First-principles data

r2SCAN+rVV10 predicts that In₂Bi intermetallic (P6₃/mmc) has an incompressibility of 45 GPa.

As measured, Co2TiO4 (alloy, Fd-3m) has a bulk modulus of 175.5 GPa (295 K, synchrotron X-ray diffraction in a diamond cell with neon). r2SCAN+U predicts that inverse spinel cobalt orthotitanate (Imma) has an incompressibility of 175 GPa.

r2SCAN+rVV10 predicts that the gold antimonide Au₂Sb₃ (R3̄m) has an incompressibility of 76 GPa.

r2SCAN+rVV10 predicts that AgRh2F12 (P-1) has an incompressibility of 24 GPa.

r²SCAN gives Zr₂WMn₃ intermetallic (R3̄m) an incompressibility of 142 GPa.

r²SCAN gives MgZrIn intermetallic (P6₃/mmc) an incompressibility of 82 GPa.

r²SCAN gives the lanthanum iridium zinc germanide La₂Ir₄ZnGe₃ (P4̄m2) an incompressibility of 158 GPa.

r²SCAN gives the calcium manganese palladium germanide Ca₂MnPd₄Ge₃ (P4̄m2) an incompressibility of 98 GPa.